Compound & Symmetry & System & experiment & Theory & Remark & Result \\
\hline
2H β-CuCNS & - & +3.6% shear strain between [0001] and [1-100] & - & PBEsol & - & strain-induced change in total energy 0.630 meV/atom; stress in shear 0.339 GPa \\
Nb$_{4}$Ni$_{4}$SiGe$_{3}$ & I4mm & +1.5% uniaxial strain along [110] & - & LDA & - & calculated bandgap 0.00 eV \\
MgHf$_{3}$N$_{4}$ & Pm-3m & - & - & OFR2 & - & V/N 11.1 Å3/atom \\
CsAuHgTe$_{2}$ & Cmme & - & - & HSE06 & - & V/N 39.0 Å3/atom \\
Ga$_{2}$GeTe & I-42d & +2% biaxial strain in the (001) plane & - & r²SCAN & - & V/N 27.1 Å3/atom \\
VZr$_{2}$ & P6/mmm & - & - & r2SCAN+SOC & - & calculated bandgap 0.00 eV \\
Nb2SnSSe5 & P3m1 & - & - & rVV10 & without LO-TO splitting & highest Γ-point phonon frequency 320 cm-1 \\
Zr$_{3}$C$_{2}$Si & P6$_{3}$/mmc & - & - & LDA+SOC & - & mean density of states in a window of roughly ±0.4 eV centred on E$_{F}$ 0.286 states/eV per atom \\
Ga$_{4}$N$_{3}$As & P3m1 & - & - & MVS & - & mean density of states in a window of roughly ±0.2 eV centred on E$_{F}$ 0.056 states/eV per atom \\
ordered In$_{0.75}$Ga$_{0.25}$As & R3m & - & In0.75Ga0.25As (alloy, F-43m): band gap = 0.57 eV (13 K, photoluminescence) & HSE06 & - & calculated lowest direct band-gap energy E$_{dir}$ 0.297 eV \\
InS & Pnnm & +1.6% biaxial strain in the (001) plane, other dimensions held & - & PBEsol & doubtful: it relaxed to a cell whose proportions differ from the given one's by over 8% & strain-induced change in total energy 3.198 meV/atom; mean biaxial stress (tension positive) 1.490 GPa \\
HgAlSI & P3m1 & - & - & WC & - & electron band mass 0.26 mₑ \\